monoclinic ordered In0.75Ga0.25S (Cm); r2SCAN meta-GGA; density 4.30 g/cm³; decomposition energy ΔE_d (compound minus competing phases) 13 meV/atom; atomisation energy per atom 3.44 eV atom⁻¹
WTe2 (C2/m); r2SCAN+rVV10; density 9.21 g/cm³; atomisation energy per atom 4.58 eV atom⁻¹; density of states at the Fermi level 0.15 per eV per atom; vs measured: WTe2 (Pmn21): density = 9.4 g/cm³
tetragonal NiO6Sr2Ta (I4/m); r2SCAN+U; density 7.01 g/cm³; decomposition energy ΔE_d (compound minus competing phases) 31 meV/atom; density of states at the Fermi level 0.13 per eV per atom
perovskite BaO3Sn; r2SCAN meta-GGA; bulk modulus K 159 GPa; vs measured: bulk modulus = 146 GPa (cubic, ceramic)
cubic CdNi4Pu (F-43m); r2SCAN meta-GGA; density 11.45 g/cm³; decomposition energy ΔE_d (compound minus competing phases) -11 meV/atom; atomisation energy per atom 4.04 eV atom⁻¹; density of states at the Fermi level 0.89 per eV per atom
Pr2NiPtO6 (P21/c); r2SCAN meta-GGA (remark: 4f moments left out); net magnetic moment μ 0.00 μB/atom
AlP (Aem2); r2SCAN meta-GGA; formation energy from the elements -0.65 eV atom⁻¹; vs measured: AlP (F-43m): formation enthalpy = -39.8 kcal/mol (298 K)
tetragonal Mo4NaO6 (P4/mbm); r2SCAN meta-GGA; density 6.43 g/cm³; decomposition energy ΔE_d (compound minus competing phases) -15 meV/atom; atomisation energy per atom 5.57 eV atom⁻¹; density of states at the Fermi level 0.31 per eV per atom
hexagonal PaRbSe3 (P63/mmc), element: Rb; r2SCAN+rVV10, harmonic; lowest Γ-point optical phonon frequency (r2SCAN, negative if imaginary) -1 cm-1; r2SCAN wavenumber of the highest optical mode at Γ excluding the non-analytical term 241 cm-1; lowest phonon frequency at cell-doubling wave vectors from r2SCAN (negative values denote imaginary modes) -14 cm-1; r²SCAN minimum phonon frequency (negative if imaginary, otherwise set to 0) -14 cm-1; highest frequency in the r²SCAN phonon dispersion 241 cm-1
orthorhombic BrIV (Pca21); r2SCAN meta-GGA; formation energy from the elements -0.97 eV atom⁻¹
orthorhombic B10Mg3Re2 (Cmmm); DFT (PBE); density 6.87 g/cm³; atomisation energy per atom 5.67 eV atom⁻¹; density of states at the Fermi level 0.24 per eV per atom
tetragonal Hf3NPt (P4/nmm); r2SCAN meta-GGA; net magnetic moment μ 0.00 μB/atom
tetragonal Br5Pb2Rb (I4/mcm); r2SCAN meta-GGA; calculated smallest valence-to-conduction band separation at the same k-point 3.59 eV; vs measured: optical gap = 3.51 eV (tetragonal layered, powder, optical absorption spectroscopy)
kieserite (MgSO4·H2O); HSE06 hybrid DFT; calculated smallest valence-to-conduction band separation at the same k-point 7.62 eV; density 2.54 g/cm³; decomposition energy ΔE_d (compound minus competing phases) -28 meV/atom; vs measured: density = 2.57 g/cm³ (monoclinic, 298 K)
cubic NaO4Ti2 (Fd-3m), double counting: fixed, kelvin: 600; PBEsol+DMFT at 600 K with a fixed double counting; magnetic-ion character at the poorer band edge in DMFT, set to 0 if gapless or if a wide band determines the gap 0.0 %
orthorhombic Fe2MnSb (Cmcm); r2SCAN meta-GGA; net magnetic moment μ 2.19 μB/atom